{"compound": "F2 Hg3 S2", "space_group": "I2₁3", "system": "neutral Hg vacancy, pure-element reservoirs, 28-atom supercell", "method": "r²SCAN", "remark": "doubtful: the cell, or its vacuum, may be too small for this result", "defect formation enthalpy ΔHf [eV]": 1.8}
{"compound": "As1 O8 V1 Y2", "space_group": "I4̄m2", "system": "neutral native O interstitial, supercell size: 36 atoms", "method": "HSE06", "theoretical largest gap near EF [eV]": 4.561, "theoretical E_gap (HOMO-LUMO) [eV]": 4.561}
{"compound": "V2 W1(101̄0) slab", "space_group": "P6₃/mmc", "system": "slab thickness = 8.5 Å", "method": "r²SCAN", "average nearest-neighbor distance [Å]": 2.476, "separation of the film's two opposite outermost atomic planes [Å]": 7.303, "separation of the closest pair of atoms [Å]": 2.081}
{"compound": "C8 Ta7 V1", "space_group": "P1̄", "system": "N atom occupying a C lattice site (site 4 of 4), substituted fraction x = 1/16", "method": "HISS", "average DOS within approximately ±0.4 eV of the Fermi level [states/eV per atom]": 0.239}
{"compound": "Y5Ni2Te", "space_group": "Fmmm", "system": "Br substituting for Te, 1 in 4", "method": "LDA", "remark": "doubtful: it includes the strain energy of another functional's geometry", "energy of substitution [eV]": 0.6}
{"compound": "Au2 Nb1 Zn3(110) slab", "space_group": "P4/mmm", "system": "slab thickness = 8.1 Å", "method": "PET-OMat-S (machine-learned potential)", "surface energy per unit area [J/m2]": 1.1}
{"compound": "Cu5 Rh1", "system": "thin (010)-oriented layer, thickness ≈ 7 Å", "method": "HSE12s", "vacuum work function [eV]": 4.5}
{"compound": "LiMnCl3", "space_group": "R-3", "method": "LDA", "elastic modulus C44 [GPa]": 17.00, "largest normal-mode wavenumber at the simulation cell's Brillouin-zone center [cm-1]": 286.8, "maximum local spin moment [μB]": 4.351, "MCA energy (positive for easy-axis anisotropy) [meV/atom]": 0.001, "MAE density (easy axis if positive) [MJ/m³]": 0.013, "element-resolved orbital moment for the most magnetic element [μB]": 0.004}
{"compound": "Au2 Ba5 O8", "space_group": "I4/mmm", "method": "HSE06", "heat of formation [eV/atom]": -2.0}
{"compound": "Ti2Ta5Nb", "space_group": "I4/mmm", "method": "HSE06", "average DOS within approximately ±0.4 eV of the Fermi level [states/eV per atom]": 1.217}
{"compound": "NaIrS2", "space_group": "P-3m1", "system": "(11-20) surface, 9.1 Å film", "method": "HSE06", "E_vac − E_VBM [eV]": 5.1}
{"compound": "wolframite-type MgWO4", "space_group": "P2/c", "system": "Mn substituting for Mg, 1 in 4", "method": "r²SCAN", "total spin magnetic moment of the cell [μB]": 5}
{"compound": "MgTl2SiTe3Se", "space_group": "Cm", "method": "PET-OMat-S (machine-learned potential)", "cell volume per atom [Å3/atom]": 32}
{"compound": "Rb2K2OBr2", "space_group": "I4/mmm", "system": "(001) surface, 8.6 Å film", "method": "r²SCAN", "surface energy per unit area [J/m2]": 0.1}
{"compound": "RuPt2O6", "space_group": "P-31m", "method": "SCAN", "net magnetic moment μ [Bohr magnetons per atom]": 0.2}
{"compound": "Nb1 S1 Se3 W1", "space_group": "Pmn2₁", "system": "two-dimensional crystal, 4-layer slab", "method": "rVV10", "average DOS within approximately ±0.2 eV of the Fermi level [states/eV per atom]": 0.477}
{"compound": "As1 In3 Se4 Zn1", "space_group": "P1", "method": "RS-DDH+SOC", "theoretical largest gap near EF [eV]": 1.586, "theoretical E_gap (HOMO-LUMO) [eV]": 1.586}
{"compound": "Al8 Co3 Cu2 Ni2 Pt1", "space_group": "I4mm", "method": "PBEsol", "cell volume per atom [Å3/atom]": 12}
{"compound": "Mo1 S2 Se1 Te5 V1 W2", "space_group": "P1", "method": "PET-MAD-S 1.6 (machine-learned potential)", "remark": "doubtful: it includes the strain energy of another functional's geometry", "mixing energy relative to W₂Mo₂S₂Te₅Se and W₂V₂S₂Te₅Se in the Cm structure [meV/atom]": -6.955}
{"compound": "C1 Ru3 Zr1", "space_group": "Pm3̄m", "system": "Na atom occupying a Zr lattice site, substituted fraction x = 1/8", "method": "r2SCAN+D3(BJ)", "average DOS within approximately ±0.4 eV of the Fermi level [states/eV per atom]": 0.353}
{"compound": "Ag1 Co1 F4", "space_group": "Cmmm", "method": "HSE06", "remark": "not the ground state; doubtful", "me* [m_e]": 6.28}
{"compound": "Al1 C2 Ta2 Zr3(112̄0) slab", "space_group": "P3m1", "system": "slab thickness = 6.3 Å", "method": "SevenNet-0 (machine-learned potential)", "surface energy per unit area [J/m2]": 2.0}
{"compound": "N1 O1 Ta1(100) slab", "space_group": "I4₁md", "system": "slab thickness = 7.8 Å", "experiment": "bulk N1 O1 Ta1 (C2/m): smallest direct gap 2.59 eV (powder, optical)", "method": "vdW-DF2", "theoretical lowest direct bandgap [eV]": 2.099}
{"compound": "Ni13 V2(010) slab", "space_group": "P1̄", "system": "slab thickness = 11.4 Å", "method": "HSE06", "theoretical energy gap [eV]": 0.0}